| Crystal | Symmetry | Case | Functional | Remark | Maximum zone-center phonon frequency (no LO-TO splitting) [1/cm] | experiment |
|---|---|---|---|---|---|---|
| SiGe | P-3m1 | +1.5% biaxial strain in the (0001) plane | Tersoff (force field) | without LO-TO splitting | 486 | Si0.5Ge0.5 (diamond-type random alloy, Fd-3m): highest zone-centre phonon = 490 cm⁻¹ (film, 300 K, Raman scattering) |
| Al3Ga2InN6 | #6 | - | r2SCAN | without LO-TO splitting | 770 | - |
| Al2SeS | Pmn21 | -0.5% uniaxial strain along [001] | PBE | without LO-TO splitting | 459 | - |
| Bi2ScS4I | #123 | - | PET-MAD-S 1.6 (machine-learned potential) | without LO-TO splitting | 280 | - |
| ordered Sn0.5Si0.5O2 | #65 | -0.75% biaxial strain in the (010) plane | PBEsol | without LO-TO splitting | 844 | - |
| anti-Ruddlesden–Popper Ca4As2O | - | +1% uniaxial strain along [001] | MACE-MPA-0 (machine-learned potential) | without LO-TO splitting | 403 | - |
| Pb4Mg2Se4TeS | Amm2 | - | MACE-MPA-0 (machine-learned potential) | without LO-TO splitting | 267 | - |
| AgKO | #216 | - | PW91 | without LO-TO splitting | 229 | - |
| AgCu2Al | P-6m2 | - | EAM (force field) | without LO-TO splitting | 266 | - |
| MgZnO2 | Pmn21 | +1.6% biaxial strain in the (001) plane | PBE | without LO-TO splitting | 518 | - |
| NaLiCu2Te2 | P-3m1 | - | PET-OMat-S (machine-learned potential) | without LO-TO splitting | 294 | - |
| Al3GaIn2N6 | #156 | at 10 GPa | r2SCAN | without LO-TO splitting | 877 | - |
| ReMoO6 | P6/mmm | - | PET-OMat-S (machine-learned potential) | without LO-TO splitting | 894 | - |
| ordered PbZr0.5Hf0.5O3 | #123 | - | MACE-MPA-0 (machine-learned potential) | without LO-TO splitting | 768 | - |
| ordered Hf0.5Ti0.5S2 | #11 | - | r2SCAN | without LO-TO splitting | 361 | - |
| Pt4YLaGe4 | #99 | - | PET-MAD-S 1.6 (machine-learned potential) | without LO-TO splitting | 241 | - |